Computed values

| compound | symmetry | theory | net magnetic moment μ [Bohr magnetons per atom] | experiment |
|---|---|---|---|---|
| MoLa₃O₆ | #148 | r2SCAN+U | 0.00 | - |
| Cr₂F₅ | #15 | r2SCAN+U | 0.00 | - |
| monoclinic CuNb2O6 | P21/c | DFT-r2SCAN | 0.00 | - |
| tetragonal CeC2 | I4/mmm | DFT-r2SCAN | 0.00 | - |
| FeCu₂Ba₂F₁₂ | #2 | DFT-r2SCAN | 0.00 | - |
| CuBaF₄ | #36 | DFT-r2SCAN | 0.00 | - |
| Ba2Yb(BO3)2Cl | P21/m | DFT-r2SCAN | 0.08 | - |
| GdNHBr | P63mc | r2SCAN+rVV10 | 0.00 | - |
| 6H-FeBaO₃ | - | DFT-r2SCAN | 0.67 | FeBaO3 (cubic perovskite, Pm-3m): saturation moment per atom 0.7 μB (powder, in a saturating field, magnetisation) |
| GdTe | #225 | r2SCAN+rVV10 | 0.00 | - |
| SrCs₅ | #65 | DFT-r2SCAN | 0.04 | - |
| NiPtIrO6 | P-31c | DFT-r2SCAN | 0.11 | - |
| Mo₂TlO₂Cl₇ | #59 | r2SCAN+U+rVV10 | 0.00 | - |
| RuAg₂Br₆ | #148 | r2SCAN+rVV10 | 0.22 | - |
| Ba2CuO3 | Immm | DFT-r2SCAN | 0.00 | - |
| Ba4Mo3O10 | I4/mmm | DFT-r2SCAN | 0.00 | - |
| CoCa | #166 | r2SCAN+rVV10 | 0.00 | - |
| Al₂Ti₆N | #164 | DFT-r2SCAN | 0.00 | - |
| Y2MoCrSi2C | Cm | DFT-r2SCAN | 0.00 | - |
| V₃As₂ | #83 | DFT-r2SCAN | 0.20 | - |
| Co₁₂Sc₂P₇ | #174 | DFT-r2SCAN | 0.29 | - |
| Pu2TeI2 | R-3m | r2SCAN+rVV10 | 2.39 | - |
| PaCoAgO₄ | #74 | r2SCAN+U | 0.00 | - |
| pyrochlore Ir₂La₂O₇ | - | DFT-r2SCAN | 0.00 | - |